With DFT-PBEsol, we obtain for face-centered cubic Pt an electronic density of states near the Fermi level (within about 0.2 eV) of 1.858 states/eV per atom, a mean Fermi speed of 4.172 10⁵ m/s, a polycrystalline shear modulus in the Voigt-Reuss-Hill approximation of 67.88 GPa, a VRH-averaged elastic modulus E of 189.3 GPa, an elastic tensor component C11 of 364.9 GPa and an elastic tensor component C12 of 266.6 GPa. In the lab, it shows a shear modulus of 61 GPa (polycrystal, 291 K, pure, cast), a Young's modulus of 168 GPa (293 K), a C11 of 358 GPa (extrapolated to 0 K) and a C12 of 250.7 GPa (cubic, single crystal). With DFT-PBEsol, we obtain for NbVN2 (space group Cm, #8) a heat of formation of -1.33 eV per atom. Calculations on Sc3BSn (space group Pm-3m) (on the lattice of Sc3BPb) with DFT (LDA) yield a bulk modulus of 89 GPa. Calculations on high tridymite (SiO2) with DFT-PBEsol (remark: doubtful) yield a hole effective mass mh* harmonically averaged over directions of 1.450 mₑ. Calculations on Ca4NiMoO8 (space group Cmmm, #65) with PBE+U yield a largest local magnetic moment (spin contribution) of 1.770 μ_B. With DFT-PBE, we obtain for KFeSSe (space group Cc, #9) ((001) biaxial strain, ε = +2.4%) (remark: not the ground state) a net magnetization of 0.67 μB per atom. Calculations on Mg2WB6 (space group P6/mmm, #191) (biaxially strained by +2% in the (0001) plane, cell otherwise fixed) with DFT-PBEsol (remark: doubtful) yield an energy relative to the unstrained structure of 13.65 meV atom⁻¹. With DFT (LDA), we obtain for GeBi2Sb2Te7 (space group P-3m1, #164) a lowest ω_opt(Γ) (< 0 if imaginary) of 18.75 cm-1. Calculations on WMoS2Se2 (space group P3m1, #156) ((0001) biaxial strain, ε = +0.75%) with PBE+D3(BJ) yield an out-of-plane strain ε⊥ for the (0001) orientation of -0.269 %. With DFT-PBEsol, we obtain for Sc4YAlN6 (space group C2, #5) a calculated direct band gap of 0.971 eV. Calculations on Os3NiSb3As5 (space group Pm, #6) (biaxially strained by -3% in the (001) plane, cell otherwise fixed) with DFT-r2SCAN yield an electronic density of states near the Fermi level (within about 0.4 eV) of 0.237 states/eV per atom. Calculations on Hf3WO8 (space group Pmmm, #47) ((001) biaxial strain, ε = +1%) with DFT-PBEsol yield an energy relative to the unstrained structure of 2.733 meV atom⁻¹ and an average in-plane stress (tensile positive) of 4.237 GPa. Calculations on Zn5Ge (space group R32, #155) with PET-OMat-S (machine-learned potential) (remark: doubtful: it relaxed to a cell whose proportions differ from the given one's by over 8%) yield a volume per atom of 16.6 A^3/atom. With GFN1-xTB (tight binding), we obtain for an isolated sheet of NbSe2 (+0.5% in-plane uniaxial strain perpendicular to the shortest lattice vector) an electronic density of states near the Fermi level (within about 0.2 eV) of 1.601 states/eV per atom, an energy relative to the unstrained structure of 0.059 meV atom⁻¹ and a uniaxial stress (tension positive) of 0.086 N/m. With GW (G0W0 from PBE), we obtain for ordered CdSe0.5Te0.5 (space group P3m1, #156) a calculated direct band gap of 0.703 eV. With DFT-PBE, we obtain for ferroelectric LiTaO3 (space group R3c) a calculated bandgap energy of 3.80 eV. As measured, it has a band gap of 4.7 eV.